Calculated properties

SnPb2Se3 [P-3m1] by hybrid DFT (HSE06) => calculated smallest direct gap 0.538 eV [measured: SnPb2Se3 (alloy, Fm-3m): band gap 0.1 eV (film, doped, 2 K, infrared Landau-level magneto-spectroscopy)]
Zr2AlKO6 [P4/mmm] by SCAN => calculated smallest direct gap 0.828 eV